Simulation summary

formula & space group & case & experimental value & functional & remark & result \\
\hline
Ni$_4$Cu$_3$ & I4/mmm, #139 & on the lattice of Zn4Cu3 & - & DFT-PBEsol & - & mean nearest-neighbour distance 2.508 Å; average distance from the Ni site to its 14 nearest neighbors 2.694 Å \\
C$_{20}$H$_{17}$N$_3$O$_3$ & P1, #1 & at 4 GPa & C20H17N3O3 (P1) at ambient pressure: volume 10.45 Å³/atom (293 K, diffraction) & HSE06+D3 & - & mean atomic volume 8.1 Å^3/atom \\
S & P-1, #2 & at 1.5 GPa & - & rev-vdW-DF2 & doubtful & CBM effective mass 0.82 m₀ \\
ScGa$_2$ & P6/mmm, #191 & - & - & DFT-r2SCAN & - & heat of formation -0.62 eV per atom \\
VOF & P4$_1$2$_1$2, #92 & - & - & DFT-r2SCAN & - & magnetization M 0.67 Bohr magnetons per atom \\
Y$_3$Tl & Pm-3m, #221 & - & - & DFT-r2SCAN & - & mean density of states in a window of roughly ±0.2 eV centred on E$_F$ 1.499 states/eV per atom; ⟨v$_F$⟩ 2.319 10⁵ m/s \\
Al$_3$ScO$_6$ & R-3, #148 & - & - & DFT-HSE06 & - & calculated band gap 6.23 eV \\
Ru2RhNiAl4 & P4mm & - & - & DFT (LDA) & - & mean density of states in a window of roughly ±0.2 eV centred on E$_F$ 0.481 states/eV per atom \\
AgZnNbO$_4$ & I-4, #82 & on the lattice of AgZnVO4 & - & LAK & - & calculated E$_g$ (direct) 3.107 eV \\
SnTe & I4$_1$md, #109 & - & SnTe (phase not stated): band gap 0.3 eV (4 K, approximate) & DFT (LDA) & - & calculated band gap 0.00 eV \\
Nb$_2$Sn & I4/mmm, #139 & - & - & MS0 & - & calculated band gap 0.00 eV \\
Mg$_5$Mn$_2$Se$_3$Te$_4$ & R3m, #160 & - & - & DFT-r2SCAN & - & mean atomic volume 30.0 Å^3/atom \\
Sn6CuTe2 & P-62m & - & - & r2SCAN+SOC & doubtful: it includes the strain energy of another functional's geometry & heat of formation 0.17 eV per atom \\
Nb$_5$Co$_2$ & I4/mmm, #139 & - & - & DFT-PBEsol & - & mean atomic volume 15.4 Å^3/atom \\
CsRbZnH$_4$ & Cmcm, #63 & - & - & DFT-PBEsol & - & v$_t$ (polycrystal) 1.730 km/s; Θ$_D$ (elastic) 222.7 K \\
V$_2$MoS$_6$ & P-1, #2 & - & - & rVV10 & - & heat of formation -0.90 eV per atom \\